Calculated properties

r2SCAN meta-GGA gives N2TaTi [Imm2] a crystallographic density D_x of 10.35 g/cm3, a mean nearest-neighbor separation of 2.184 Å, a unit-cell edge length a of 2.921 Å, a lattice parameter b of 5.582 Å, a unit-cell edge length c of 5.054 Å and a Ti-site bond length averaged over the 6 nearest neighbours of 2.191 Å.
DFT (PBEsol) predicts that AlBiLaO6Sc [P4/n] has a crystallographic density D_x of 7.264 g/cm3, a mean nearest-neighbor separation of 2.022 Å, a unit-cell edge length a of 5.484 Å and a unit-cell edge length c of 7.841 Å.
DFT (PBEsol) predicts that FMg2N [R3m] has a crystallographic density D_x of 2.557 g/cm3, a mean nearest-neighbor separation of 2.010 Å, a unit-cell edge length a of 3.463 Å, a unit-cell edge length c of 15.31 Å and an average distance from the Mg site to its first coordination shell of 2.011 Å. Experiment gives FMg2N (tetragonal, I41/amd) a density of 3.07 g/cm³ (X-ray density, powder X-ray diffraction).
DFT (PBEsol) predicts that FeNi3 [Fm-3m] has a crystallographic density D_x of 9.015 g/cm3, a mean nearest-neighbor separation of 2.403 Å, a unit-cell edge length a of 5.549 Å and a minimum Ni–neighbor distance d_min of 2.403 Å.
DFT (PBE) predicts that Hg2SeTe [P3m1] has a crystallographic density D_x of 7.437 g/cm3, a mean nearest-neighbor separation of 2.759 Å, a unit-cell edge length a of 4.573 Å, a unit-cell edge length c of 7.494 Å and a Hg-site bond length averaged over the 4 nearest neighbours of 2.805 Å.
DFT (PBEsol) predicts that Li4CuF5 [I4/mmm] has a crystallographic density D_x of 3.367 g/cm3, a mean nearest-neighbor separation of 1.985 Å, a unit-cell edge length a of 2.914 Å and a Cu-site bond length averaged over the 4 nearest neighbours of 2.061 Å.
PBE+D3(BJ) predicts that InGaBiBr [P63mc] has a crystallographic density D_x of 5.914 g/cm3, a mean nearest-neighbor separation of 2.773 Å, a unit-cell edge length a of 4.885 Å, a unit-cell edge length c of 12.86 Å and a Br-site bond length averaged over the 3 nearest neighbours of 2.821 Å.
DFT (PBEsol) predicts that AsKZn [P6_3mc] has a crystallographic density D_x of 3.474 g/cm3, a mean nearest-neighbor separation of 2.712 Å, a unit-cell edge length a of 4.206 Å, a unit-cell edge length c of 11.19 Å and a Zn-site bond length averaged over the 3 nearest neighbours of 2.435 Å.
DFT (PBEsol) gives Ge5S2Te3 [I4/mmm] a crystallographic density D_x of 5.772 g/cm3, a mean nearest-neighbor separation of 2.716 Å, a unit-cell edge length a of 4.056 Å, a unit-cell edge length c of 28.33 Å and a Ge-site bond length averaged over the 6 nearest neighbours of 2.858 Å.
DFT (PBE) gives N3Ta2Zr [P-6] a crystallographic density D_x of 11.29 g/cm3, a mean nearest-neighbor separation of 2.106 Å, a unit-cell edge length a of 5.318 Å, a unit-cell edge length c of 2.972 Å and a Zr-site bond length averaged over the 6 nearest neighbours of 2.263 Å.
DFT (PBE) predicts that B2 RuAl [Pm-3m] has a crystallographic density D_x of 7.849 g/cm3, a mean nearest-neighbor separation of 2.601 Å, a unit-cell edge length a of 3.003 Å and an Al-site bond length averaged over the 8 nearest neighbours of 2.601 Å. Measurements on it find a density of 7.87 g/cm³ (CsCl type (B2), theoretical density) and a = 2.992 Å (diffraction).
DFT (PBEsol) gives ordered HgS0.5Se0.5 [P3m1] a crystallographic density D_x of 7.802 g/cm3, a mean nearest-neighbor separation of 2.590 Å, a unit-cell edge length a of 4.253 Å, a unit-cell edge length c of 13.92 Å and a Hg-site bond length averaged over the 4 nearest neighbours of 2.607 Å.